DFT results

## ScNiRhSn (space group F-43m)
DFT (r2SCAN) results
nearest neighbours (Ni–Sn): 2.74 Å
nearest neighbours (Sc–Rh): 2.74 Å

## Na3LiCe2S6 (space group C2/m)
DFT (r2SCAN) results
field gradient Vzz (Li): 0.026 ×10²¹ V/m²
field gradient's asymmetry (Li): 0.01
quadrupole coupling size (Li): 0.025 MHz
highest NQR line (Li): 0.012 MHz
field gradient Vzz (Ce): 5.21 ×10²¹ V/m²
field gradient's asymmetry (Ce): 0.10

## AgNiF₃ (space group R-3c)
r²SCAN+U shifted to the HSE06 gap results
refractive index at long wavelengths: 1.66
electronic permittivity: 2.77
refractive index at 589 nm: 1.68
birefringence at long wavelengths: 0.000
birefringence at 589 nm: 0.000
Abbe number: 51

## lanthanum phosphate (space group Cmcm)
DFT (r2SCAN) results
shear modulus: 38.5 GPa
Young's modulus: 103 GPa
Poisson ratio: 0.34
density: 4.62 g/cm³
hydrostatic bulk modulus: 103 GPa
universal anisotropy index: 3.5
measured: LaPO4 (P21/c): Young's modulus = 133 GPa (polycrystal), bulk modulus = 117 GPa (polycrystal); LaPO4 (monazite, P21/c): shear modulus = 53 GPa, Poisson's ratio = 0.28, density = 5.08 g/cm³ (calculated from cell)